* Zr2Ti2Si3Ge (No. 6): DFT-PBE ΔEf -0.78 eV atom⁻¹
* W2MoO9 (No. 65), [010] axis strained by +2.4%, remaining dimensions unchanged: DFT-PBEsol avg. NN distance rNN 1.910 Å, minimum first-shell distance around W 1.901 Å, longest W bond length in the first coordination shell 1.933 Å
* NaCl-type yttrium monosulfide, P = 1 GPa: DFT-PBE volume per atom 20.9 Å³ per atom; vs experiment: YS (Fm-3m) at ambient pressure: volume 20.65 Å³/atom (diffraction)
* cubic cesium lead bromide (No. 221): PBE+D3 (remark: doubtful: it includes the strain energy of another functional's geometry) total-energy difference E − E_Pnma 12.46 meV per atom
* wurtzite mercury telluride: DFT (LDA) volume per atom 33.6 Å³ per atom; vs experiment: HgTe (F-43m): volume 33.70 Å³/atom (diffraction)
* ordered Hf0.25Ti0.75O2 (No. 71), +1% axial strain in the [010] direction: DFT-PBE elastic strain energy 1.201 meV per atom, uniaxial tensile stress (negative in compression) 3.632 GPa
* rutile tungsten dioxide: SCAN DOS near EF (about ±0.2 eV) 0.261 states/eV per atom
* ordered Ge1.5Si1.5N4 (No. 5): HSE06@PBE calculated smallest valence-to-conduction band gap at the same k-point 4.347 eV
* K4SnTe4 (No. 215): DFT-PBEsol (remark: doubtful) electron effective mass 0.43 m_e
* dysprosium oxytelluride (Dy2O2Te) (No. 139), -0.75% biaxial strain parallel to (001): DFT-PBE volume per atom 19.6 Å³ per atom; vs experiment: unstrained Dy2O2Te (I4/mmm): volume 19.09 Å³/atom (diffraction)
* FeNiB2 (No. 119), +3.6% biaxial strain parallel to (100): DFT (LDA) DOS near EF (about ±0.2 eV) 0.664 states/eV per atom, near-EF spin polarization -35.42 %, highest spin moment of any atom 1.189 μ_B
* Mg2BiVN4 (No. 119): DFT-PBE calculated Eg 0.00 eV
* CdZn5O6 (No. 8), +0.8% axial strain in the [001] direction: DFT-PBEsol longest O bond length in the first coordination shell 2.175 Å, average lateral strain -0.320 %
* SrAl2HfO6 (No. 155), P = 4 GPa: DFT-PBEsol (remark: doubtful) directionally averaged hole effective mass (harmonic mean) 1.042 m_e
* BaScIr6Si4 (No. 191): PET-OMAD-S (machine-learned potential) min. optical phonon freq. at Γ (imag. as negative) -82.55 cm-1
* YAlN2 (No. 166): PW91 ΔEf -1.51 eV atom⁻¹
* O3-sodium cobalt oxide, +1.6% axial strain in the [1-100] direction: DFT-r2SCAN (remark: doubtful) elastic strain energy 2.247 meV per atom
* Ta3Si5 (No. 123): PET-OMAD-S (machine-learned potential) ΔEf -0.05 eV atom⁻¹
* InAlPSb (No. 160), under biaxial strain of +4.5% in the (0001) plane, other dimensions fixed: DFT-PBE DOS near EF (about ±0.2 eV) 0.066 states/eV per atom, elastic strain energy 36.47 meV per atom, average in-plane stress (tensile positive) 4.401 GPa
* MoFe2B4 (No. 71): LAK DOS near EF (about ±0.2 eV) 0.457 states/eV per atom, near-EF spin polarization -10.61 %, highest spin moment of any atom 1.697 μ_B
* Ba2HgB2O6 (No. 166), P = 12 GPa: DFT-PBE unit-cell parameter a 5.408 Å, cell length c 16.70 Å, mass density 6.984 g/cm3, avg. NN distance rNN 1.707 Å, minimum first-shell distance around O 1.377 Å, longest O bond length in the first coordination shell 1.377 Å
* ordered Sn0.5Si0.5O2 (No. 216): DFT-PBEsol min. optical phonon freq. at Γ (imag. as negative) -122.2 cm-1, direction-averaged optical dielectric constant 2.234, static refractive index n(0) averaged over directions 1.495, birefringence (ne − no) 0.000
* lepidocrocite (HFeO2) (No. 63), P = 10 GPa: DFT-r2SCAN (remark: not the ground state; doubtful: the cell's symmetry or starting geometry may have kept it from a lower structure) volume per atom 8.3 Å³ per atom; vs experiment: HFeO2 (Cmcm) at ambient pressure: volume 9.26 Å³/atom (diffraction)
* Al2B2N3As (No. 187): rVV10 mass density 2.437 g/cm3, avg. NN distance rNN 1.910 Å, unit-cell parameter a 3.308 Å, cell length c 13.84 Å, avg. NN distance at the As site (3 neighbors) 1.910 Å
* lanthanum tantalate (LaTaO4) (No. 115): DFT-r2SCAN directionally averaged hole effective mass (harmonic mean) 6.834 m_e
* KBiZr2O6 (No. 25), +1.2% axial strain in the [010] direction: PBE0@PBE calculated Eg 5.44 eV
* BiFeO3 (Pm-3m): DFT-PBEsol avg. NN distance rNN 2.064 Å, unit-cell parameter a 3.812 Å, avg. NN distance at the Fe site (6 neighbors) 1.906 Å
* InGaSTe (No. 6), +0.8% biaxial strain parallel to (001): AM05 (remark: doubtful: the k-points may have missed a band edge, or a crossing of bands) electron effective mass 0.37 m_e
* CdMnBi2 (No. 129): DFT-PBEsol magnetization M 0.00 Bohr magnetons per atom
* cubic perovskite lanthanum titanium trioxide: DFT-r2SCAN ΔEf -3.53 eV atom⁻¹
* W3MoS4Se4 (No. 25), +1% biaxial strain parallel to (010): GFN1-xTB (tight binding) volume per atom 18.3 Å³ per atom
* B20 manganese monosilicide (No. 198), under biaxial strain of +1% in the (001) plane, other dimensions fixed: PET-OMat-S (machine-learned potential) elastic strain energy 2.732 meV per atom, average in-plane stress (tensile positive) 3.701 GPa